Benchmark for Ho2O2Se (P-3m1)

Volume: calculated: optB86b-vdW 16.9 Å³/atom; GGA-PBE 17.22 Å³/atom; HSE 16.89 Å³/atom; r²SCAN+rVV10 16.72 Å³/atom; PET-OMat-S (machine-learned potential) 17.24 Å³/atom; HSE06+D3 16.35 Å³/atom; GGA-PBEsol 16.76 Å³/atom; r²SCAN 16.89 Å³/atom | lab: 16.98 Å³/atom (diffraction)
Lattice constant a: calculated: GGA-PBEsol 3.782 Å | lab: 3.814 Å (single crystal, 100 K, single-crystal X-ray diffraction)
Lattice constant c: calculated: GGA-PBEsol 6.766 Å | lab: 6.762 Å (single crystal, 100 K, single-crystal X-ray diffraction); 6.766 Å (hexagonal La2O3 type)